## rhombohedral NbTaCN (space group #160), +2% biaxial strain in the (10-10) plane, other dimensions held
GGA-PBEsol results
near-Fermi-level density of states (DOS, window half-width ≈ 0.2 eV): 0.297 states/eV per atom
avg. Fermi velocity vF: 7.649 10⁵ m/s
ΔE vs. the undeformed cell: 19.05 meV/atom
avg. in-plane stress (+ = tension): 13.59 GPa

## InPS4 (space group I-4), at 2 GPa
r²SCAN results
computed energy band gap: 2.7 eV
experiment: InPS4 (I-4) at ambient pressure: band gap = 3.44 eV

## V2Te3S, nanosheet
PW91 results
remark: doubtful
work function φ: 4.9 eV

## monoclinic PbLi2O2 (space group #15)
WC results
lowest optical phonon frequency at Γ (imaginary shown as negative): -147.1 cm^-1